compound, space group, case, theory, remark, result, experimental value
magnesium tin nitride (MgSnN2), #122, uniaxial [100] strain of +2%, r²SCAN, -, calculated bandgap energy 1.5 eV, "unstrained MgSnN2 (alloy, Fm-3m): band gap = 2.3 eV"
In3GaP3Sb, R3m, +1.5% uniaxial strain along [1-100], r²SCAN, -, cell volume per atom 27 A^3/atom, -
titanium tin oxide (TiSnO4), #65, cell parameters taken from HfSnO4, HSE06, -, calculated bandgap energy 3.0 eV, -
MgZn2BaSi2O8, #147, -, rigid-ion Morse (force field), -, cell volume per atom 12 A^3/atom, -
permingeatite (Cu3SbSe4), -, -, vdW-DF3-opt1, -, density of states within about 0.2 eV of the Fermi energy 0.353 states/eV per atom, -
Nb2TaAsSb2, #44, -, SG4, -, cell volume per atom 19 A^3/atom, -
Ga4N3As, #156, "ε_biax = +3% in the (10-10) plane, all other strains zero", HSE12, -, density of states within about 0.2 eV of the Fermi energy 0.062 states/eV per atom, -
ordered Mg0.4Zn0.6S0.6Te0.4, #160, uniaxial [1-100] strain of +1%, PBEsol, without LO-TO splitting, highest optical phonon frequency at Γ 356 cm⁻¹, -